First-principles data

CsCl-type CoSi; PBE; total magnetic moment per atom 0.35 μB/atom
SnCdO3 [C2/m], -0.8% biaxial strain in the (100) plane; PBEsol; electron effective mass 0.19 m_0
ScPb2NbO6 [P4/mmm], on the lattice of LuPb2NbO6; HSE06; computed direct band gap 2.510 eV; vs observed: unstrained ScPb2NbO6 (alloy, Pm-3m): band gap 3.2 eV (optical absorption edge)
TaWV2 [Fm-3m]; PET-OMat-S (machine-learned potential) (remark: without LO-TO splitting); highest Γ-point phonon frequency 246 cm-1
Ti2PbSrO6 [I-42m]; PBE (remark: doubtful); harmonic mean of the directional hole effective masses 1.132 m_0
NbP [I41md], -3% uniaxial strain along [110]; WC; strain-induced change in total energy 17.66 meV/atom; uniaxial stress σ (positive in tension) -12.25 GPa
HfPbLi2Se4 [Pmm2]; PBEsol (remark: doubtful); harmonic mean of the directional hole effective masses 0.497 m_0
H2O [C2221]; MACE-MPA-0+D3(BJ) (machine-learned potential); ΔHf -1.22 eV/atom; vs observed: H2O (ice, P63/mmc): formation enthalpy -292.72 kJ/mol (298 K)
Hg4SSe2Te [P3m1]; Stillinger-Weber (force field); bulk modulus B 51 GPa
GeTiO3, sheet; PBEsol; E_vac − E_CBM 3.96 eV
Ti2TaHfSi4 [Pmm2]; TPSS; mean density of states in a window of roughly ±0.2 eV centred on EF 0.532 states/eV per atom
AlIn2ScO6 [R3]; PBEsol; V/N 11.3 A^3/atom